First-principles data

Crystal; Symmetry; Case; experimental value; Theory; Remark; Result
Ag3CuS2; I41/a; -0.8% biaxial strain parallel to (001); unstrained Ag3CuS2 (room-temperature tetragonal, I41/amd): band gap 1.05 eV (powder, 300 K, diffuse reflectance); DFT (r2SCAN); -; theoretical Eg (direct) 1.316 eV
Ca4In4AsP3; Pm; -; -; SG4; doubtful: it includes the strain energy of another functional's geometry; E_form -0.62 eV/atom
ZrTiV3Ni; R3m; constrained to the ZrTiV3Ir lattice; -; HSE03; -; density of states N(E) averaged over approximately EF ± 0.2 eV 0.800 states/eV per atom
Cs4Li3AgTi2Te8; C2; -; -; DFT (r2SCAN); -; V/N 37.1 Å^3/atom
Mn14FeCo; P4/mmm; -; -; DFT-PBEsol; -; E_form 0.00 eV/atom
CS14; R-3m; at p = 6 GPa; -; r2SCAN+D3(BJ); -; dilatation ΔV/V -21.67 %
Sr12Si3GeO4; Pm; +1.5% uniaxial strain along [001]; -; CAM-B3LYP; -; theoretical Eg (direct) 3.220 eV
B2 uranium antimonide; -; -; USb (Fm-3m): volume 29.66 Å³/atom (diffraction); DFT (r2SCAN); -; V/N 26.5 Å^3/atom
Ge2N2O; Cmc21; under uniaxial strain of +0.75% in the [100] direction; unstrained Ge2N2O (Cmc21): volume 13.68 Å³/atom (diffraction); DFT (r2SCAN); -; V/N 13.9 Å^3/atom
Ta4Mn; I4/m; -; -; DFT-PBEsol; -; "elastic stiffness constant C33 322.0 GPa; elastic stiffness constant C44 66.65 GPa; polycrystalline Poisson's ratio ν (Hill average) 0.367; longitudinal sound speed in the polycrystalline material 4.402 km s⁻¹; S-wave velocity of the polycrystalline material 2.019 km s⁻¹; Debye temperature (elastic) 267.7 K"
Sn2Zn2SeTe3; R-3m; -; -; PET-OMAD-S (machine-learned potential); -; E_form -0.25 eV/atom
Cr5B3; I4/mcm; +0.75% biaxial strain parallel to (001); unstrained Cr5B3 (Cr5B3 type, I4/mcm): a = 5.46 Å; DFT (r2SCAN); -; "lattice parameter a 5.451 angstrom; c 9.816 angstrom; D_calc 6.660 g cm⁻³; average nearest-neighbor distance 2.085 angstrom; minimum distance from B to its nearest neighbors 1.818 angstrom; maximum first-shell bond length around boron 2.454 angstrom"
HfSn2TiS8; C2/m; -; -; DFT-PBEsol; doubtful: the gap is so narrow that the bands may be crossed or inverted; theoretical band gap 0.09 eV
Mg2SiGeO6; P1; +0.75% uniaxial strain along [001]; -; GLLB-SC; -; theoretical band gap 2.87 eV
Sn3Zn3Se4Te2; P3m1; -; -; DFT-PBEsol; -; E_form -0.29 eV/atom
Sc8B2N2Se3S; C2/m; -; -; DFT (r2SCAN); -; density of states N(E) averaged over approximately EF ± 0.4 eV 0.184 states/eV per atom
CoCu2AuIn2; P-4m2; -; -; DFT (r2SCAN); -; V/N 16.2 Å^3/atom
silver; R-3m; -; -; WC; -; "density of states N(E) averaged over approximately EF ± 0.2 eV 0.277 states/eV per atom; ⟨vF⟩ 13.33 10⁵ m/s"
Cr3Rh4; I4/mmm; -; -; v2-sregTM; -; density of states N(E) averaged over approximately EF ± 0.2 eV 0.970 states/eV per atom
Hg2BeTe3; P-3m1; -; -; PET-OMat-S (machine-learned potential); without LO-TO splitting; highest-frequency Γ mode without LO–TO splitting 231 1/cm
C4H8N3O4As; P1; -; -; rVV10; doubtful; mh* (harmonic average over directions) 4.959 m_e
RuNi3Cu4; P-4m2; -; -; DFT-PBEsol; -; lowest zone-centre optic mode frequency (negative when imaginary) 129.4 1/cm
AuGaSSe; P3m1; constrained to the InGaSSe lattice; -; rev-vdW-DF2; -; elastic stiffness constant C44 2.20 GPa
HgMg5Se4Te2; P3m1; -; -; PBEsol+D3; doubtful: it includes the strain energy of another functional's geometry; E_form -0.91 eV/atom